{"compound": "2H-tungsten telluride", "system": "ultrathin sheet, 3L", "method": "LDA", "hole conductivity effective mass (directional harmonic mean) [m_e]": 0.419}
{"compound": "epsilon-hafnium dihydride(100) surface", "system": "5.2 Å thick layer", "method": "r2SCAN", "remark": "doubtful: it includes the strain energy of another functional's geometry", "γ_surf [J/m^2]": 2.07}
{"compound": "SbAsI6", "space_group": "R3", "system": "sheet, 1 layer", "method": "PET-OMAD-S+D3(BJ) (machine-learned potential)", "cleavage energy [J/m^2]": 0.37}
{"compound": "zinc-blende magnesium selenide(110) surface", "system": "10.5 Å thick layer", "method": "PBEsol+D3", "remark": "doubtful: it includes the strain energy of another functional's geometry", "γ_surf [J/m^2]": 0.71}
{"compound": "W2Re", "system": "(001)-oriented slab, film thickness ~13 Å, {110}-oriented with respect to the parent cubic axes, Nb in place of the outermost W", "method": "LDA", "density of states at the Fermi level [states/eV per atom]": 0.854}
{"compound": "Ta2WMoS8", "space_group": "Pmm2", "method": "PBE", "DOS near E_F (about ±0.4 eV) [states/eV per atom]": 0.329}
{"compound": "rhombohedral PbCdTe2(11-20) surface", "space_group": "R-3m", "system": "6.6 Å thick layer", "method": "PBEsol", "mean nearest-neighbor separation [Å]": 2.916, "distance between the top and bottom atomic planes of the slab [Å]": 4.570, "min. internuclear distance [Å]": 2.799}
{"compound": "B2 nickel monoaluminide(110) surface", "space_group": "Pm-3m", "system": "16.2 Å thick layer", "method": "PBE", "electron work function [eV]": 4.56, "experimental value": "work function 4.81 eV (CsCl structure (B2), (110) face, photoemission low-energy cutoff)"}
{"compound": "Al2O3", "system": "(0001) film, about 9 Å thick, with In for the outermost Al", "method": "PBEsol", "mean nearest-neighbor separation [Å]": 1.837, "thickness between the outermost atoms [Å]": 7.437, "first-neighbor distance from a substitutional site to the film's host atoms [Å]": 1.945}
{"compound": "SnGeBi4Se8", "system": "ultrathin sheet", "method": "LDA", "remark": "doubtful", "electron work function [eV]": 5.65}
{"compound": "rhombohedral Li2MgMn3O8", "space_group": "R-3m", "method": "r2SCAN", "highest spin moment of any atom [μ_B]": 2.870, "experimental value": "Li2MgMn3O8 (cation-ordered cubic spinel, P4332): ordered moment 3 μB (powder, for Mn, 1.8 K, SQUID magnetisation isotherm up to 7 T)"}
{"compound": "monoclinic ScNbS2Se2", "space_group": "C2/m", "system": "ultrathin sheet, 2L", "method": "PBE+D3(BJ)", "cleavage energy [J/m^2]": 0.41}
{"compound": "orthorhombic Zr3Ti5N4", "space_group": "Amm2", "method": "PBE", "DOS near E_F (about ±0.4 eV) [states/eV per atom]": 0.531}
{"compound": "HfSnSi2O8", "space_group": "I-4m2", "method": "LDA", "calculated widest gap in the density of states around E_F [eV]": 2.450, "calculated HOMO-LUMO gap [eV]": 2.450}
{"compound": "hexagonal CdPb", "space_group": "P-6m2", "method": "PBEsol", "length of lattice vector a [Å]": 3.380, "c [Å]": 5.277, "crystallographic density D_x [g cm⁻³]": 10.17, "mean nearest-neighbor separation [Å]": 3.282, "min. internuclear distance [Å]": 3.282}
{"compound": "orthorhombic HgMg2SeTe2(100) surface", "space_group": "Imm2", "system": "6.7 Å thick layer", "method": "HSE06@PBE", "calculated band gap [eV]": 2.32}